Computed values

hexagonal Ti4GeC2Bi in P-6m2, (11-20)-oriented surface, film thickness 6.3 Å by HSE => density of states within about 0.2 eV of the Fermi level 0.443 states/eV per atom
tetragonal BaPt2As2 in I4/mmm, P-on-As substitution (P(As)), 1/10 substitution by mBEEF => density of states within about 0.4 eV of the Fermi level 0.437 states/eV per atom
Y6Ge2Se3S in P-1, neutral Y vacancy (next to 2 Ge, 1 S and 3 Se), 36-atom cell, from the pure elements by GGA-PBEsol (remark: doubtful) => defect formation energy 3.39 eV
RuRh2Co2Al5 in Cm by rVV10 => density of states within about 0.4 eV of the Fermi level 0.243 states/eV per atom
cubic Sr3LaFe4O12 in Im-3m, neutral N in an interstitial position (N(i)), supercell of 40 atoms by r²SCAN => density of states within about 0.4 eV of the Fermi level 0.219 states/eV per atom, spin polarisation near the Fermi level -32.71 %, largest spin moment on one atom 3.659 μB
monoclinic La3YPt8 in Cm, Hf-on-La substitution (Hf(La)) (next to 4 La and 12 Pt), 1/9 substitution by HSE (remark: doubtful: the average over energy may be far from the value at the Fermi level itself, and can even change the other way) => density of states within about 0.4 eV of the Fermi level 0.376 states/eV per atom
YNiGe2 in Cmcm, (001) surface, 8.3 Å film by GGA-PBEsol => work function 4.14 eV
monoclinic AgSn2As3 in Cc, (010)-oriented surface, film thickness 19.2 Å by TASK => work function 4.40 eV
rhombohedral V2CoNiSi2 in R-3m, neutral Si-on-Ni antisite defect (Si(Ni)), 24-atom host supercell, chemical potentials taken from the elemental phases by GGA-PBEsol => defect formation energy -0.57 eV
orthorhombic Zr3Ni4Si4 in Immm by GGA-PBEsol => density of states within about 0.4 eV of the Fermi level 0.415 states/eV per atom
MgMnCo3O8 in C2, neutral Mn interstitial, 26-atom cell by N12 (remark: doubtful: the moment doesn't fit the electron count, so bands are partly filled on this k-mesh) => net spin moment of the cell 10.87 μB, largest spin moment on one atom 3.425 μB
fluorite calcium difluoride, Nb-on-Ca substitution (Nb(Ca)), doped with 12.5% niobium by WC => computed widest gap near the Fermi level 6.130 eV; vs measured: undoped CaF2 (Fm-3m): band gap = 12.0 eV
SrNiAl2 in Cmcm, Si substituting for Al, 1 in 16 by rev-vdW-DF2 => density of states within about 0.4 eV of the Fermi level 0.501 states/eV per atom
tetragonal In9SnBi2 in P4/mmm, neutral Sn-on-In antisite defect (Sn(In)) (site 3 of 4), supercell of 24 atoms by HSE => density of states within about 0.4 eV of the Fermi level 0.453 states/eV per atom
Al5P2As2Sb in Cm, Te substituting for P (site 1 of 2), 1 in 10 by PET-MAD-S 1.6+D3(BJ) (machine-learned potential) => substitution energy 0.44 eV
monoclinic Cs4IrSO3 in Cm by HSE => largest spin moment on one atom 0.458 μB
Sr2Pd4InAs3 in C222 by r²SCAN+D3(BJ)-ATM => density of states within about 0.4 eV of the Fermi level 0.508 states/eV per atom
SrAl2TiO6 in C2/c by TM (remark: doubtful: it includes the strain energy of another functional's geometry) => energy of formation -3.06 eV/atom
monoclinic MgSc2TaN4 in P2/m by r²SCAN+SOC => density of states within about 0.4 eV of the Fermi level 0.152 states/eV per atom
orthorhombic Rb2MgZnAu2Te4 in C222 by BLYP+D3(BJ) => mean electron mass 0.23 m_e
monoclinic SrCa2Cu3O6 in C2/m by r²SCAN => density of states within about 0.4 eV of the Fermi level 0.180 states/eV per atom, shear modulus (Hill average) 73.18 GPa, Young's modulus (Hill average) 185.1 GPa, energy of mixing from SrCuO2 and CaCuO2 in the P4/mmm structure 9.858 meV/atom, Poisson's ratio (Hill average) 0.264, longitudinal speed of sound in a polycrystal 6.647 km/s
tetragonal SrAgAl3Ga3 in P4mm by DFT-LDA (remark: doubtful: it includes the strain energy of another functional's geometry) => energy of mixing from SrAgAl6 and SrAgGa6 in the P4/mmm structure -29.18 meV/atom
rhombohedral BaGdO2 in R-3m by HSE => computed band gap 0.00 eV
trigonal PtSbSe in P3m1, (11-20)-oriented surface, film thickness 11.7 Å by r²SCAN => mean distance to the nearest neighbour 2.546 Å, distance between the film's outermost nuclei 10.82 Å, shortest distance between two atoms 2.424 Å